Calculated properties

Within PBE, ZrTaWN3 (P3m1) is found to have a volume of 10.9 Å³ per atom. Within PET-OMAD-S (machine-learned potential), PtTl4 (Im-3m) (pressurized to 3 GPa) is found to have a volume of 26.5 Å³ per atom. Within PBE, ScIn2GaO6 (R3) ((0001)-plane biaxial strain: -1.2%) is found to have a volume of 11.9 Å³ per atom. TiSnS3Te (P3m1) was studied in LDA, where its volume equals 21.8 Å³ per atom. ordered Mg0.5Hg0.5Te (R3m) was studied in GW (G₀W₀@PBE), where its calculated smallest direct gap equals 0.834 eV. Within r2SCAN, Pb5C2Ge2Sn (R3m) is found to have a volume of 25.7 Å³ per atom. ordered W0.75Mo0.25S0.75Se1.25 (Cm) ((100)-plane biaxial strain: -0.8%) was studied in PBE+D3(BJ), where its lattice constant a equals 25.79 Å, its lattice constant b equals 3.205 Å, its lattice constant c equals 5.550 Å, its density equals 8.441 g/cm³, its mean distance to the nearest neighbour equals 2.455 Å and its shortest distance from S to its first shell of neighbours equals 2.401 Å. Within optB86b-vdW, ordered GeS0.25Se0.75 (P4/mmm) (remark: doubtful: it includes the strain energy of another functional's geometry) is found to have a formation energy of -0.30 eV per atom. Within PBE, B-Ta2O5 (C2/c) is found to have a formation energy of -2.85 eV per atom. In experiments on Ta2O5 (phase not stated), the formation enthalpy is -2090 kJ/mol (298 K). Within Stillinger-Weber (force field), ordered Hg0.25Zn0.75S0.5Te0.5 (P3m1) ((0001)-plane biaxial strain: -3%) is found to have an energy relative to the unstrained cell of 26.71 meV/atom and a mean in-plane stress, positive in tension of -6.074 GPa. Within r2SCAN, Ba3Zr3In2C2 (P-4m2) is found to have a density of states within about 0.2 eV of the Fermi level of 0.496 states/eV per atom. Within PBEsol, LaB6 (Pm-3m) (uniaxial strain ε = +0.75% along [001]) is found to have a density of states within about 0.2 eV of the Fermi level of 0.127 states/eV per atom, an energy relative to the unstrained cell of 0.843 meV/atom and a uniaxial stress, positive in tension of 3.565 GPa. HfGeSi2O8 (P3m1) (at 3 GPa) was studied in BLYP, where its electron effective mass equals 0.75 electron masses. YSc3AlN5 (Cm) (biaxially strained by +1% in the (010) plane, cell otherwise fixed) was studied in PET-OMat-S+D3(BJ) (machine-learned potential), where its energy relative to the unstrained cell equals 2.966 meV/atom and its mean in-plane stress, positive in tension equals 4.028 GPa. ordered Hf0.5Zr0.5O2 (Pc) was studied in r2SCAN, where its electron effective mass equals 1.68 electron masses. Within LDA, fcc Hf is found to have a density of states within about 0.2 eV of the Fermi level of 1.441 states/eV per atom, a mean Fermi velocity of 4.831 10⁵ m/s, a Drude plasma energy (mean over directions) of 6.695 eV and a resistivity times mean free path, ρλ (mean over directions) of 5.760 10⁻¹⁶ Ω m². Within PBEsol, InScAlN3 (P3m1) (on the lattice of InGaAlN3) is found to have a mean distance to the nearest neighbour of 1.955 Å and a mean distance from the Sc site to its 4 nearest neighbours of 2.019 Å. Within PET-OMAD-S (machine-learned potential), TaWCO (P3m1) is found to have a volume of 12.5 Å³ per atom. Within RPBE, Sr2HfSnO6 (I4/m) (remark: doubtful) is found to have a hole mass (harmonic mean over directions) of 2.221 m_e. Within PBE, Co7FeNi8 (Fmmm) is found to have a volume of 11.0 Å³ per atom. Mo2Al (I4/mmm) was studied in PET-OMat-S (machine-learned potential), where its lowest optical phonon at the zone centre (negative if imaginary) equals 173.2 cm⁻¹. Cu3PSb (Pmm2) was studied in PBEsol, where its density equals 6.933 g/cm³, its mean distance to the nearest neighbour equals 2.374 Å, its lattice constant a equals 3.087 Å, its lattice constant b equals 3.884 Å, its lattice constant c equals 6.859 Å and its mean distance from the Cu site to its first shell of neighbours equals 2.507 Å. Within rev-vdW-DF2, Ti2CrS2Se4 (P3m1) is found to have a magnetic moment of 0.24 μB per atom. Within revPBE, ordered Ge0.75Si0.25 (P-4m2) is found to have a volume of 24.0 Å³ per atom. WMo2SnTe8 (Pm) (pressurized to 4 GPa) was studied in rev-vdW-DF2, where its lattice constant a equals 6.293 Å, its lattice constant b equals 3.497 Å, its lattice constant c equals 13.42 Å, its density equals 8.521 g/cm³, its mean distance to the nearest neighbour equals 2.765 Å and its mean distance from the Mo site to its 8 nearest neighbours equals 2.774 Å. Within LDA, ordered Sn1.5Ge0.5C (I-4m2) is found to have a formation energy of 0.78 eV per atom. Rb3NiV2O8 (P-3m1) was studied in PBE+U, where its magnetic moment equals 0.16 μB per atom. AlB5N6 (R32) was studied in PBE+D3(BJ), where its volume equals 9.5 Å³ per atom. Within rSCAN, Ti2Pt2GeSi (Pmn21) (remark: doubtful: it includes the strain energy of another functional's geometry) is found to have a formation energy of -0.96 eV per atom. Within SevenNet-l3i5+D3(BJ) (machine-learned potential), TaNbO5 (C2/m) (-3.6% [010] uniaxial strain, lateral dimensions fixed) is found to have an energy relative to the unstrained cell of 29.78 meV/atom and a uniaxial stress, positive in tension of -16.34 GPa. B2 MnZn (Pm-3m) was studied in PBE, where its volume equals 13.8 Å³ per atom. Measurements on it find a volume of 14.47 Å³/atom (diffraction). NiAs-type PtBi was studied in rev-vdW-DF2, where its density of states within about 0.2 eV of the Fermi level equals 0.486 states/eV per atom and its mean Fermi velocity equals 8.710 10⁵ m/s.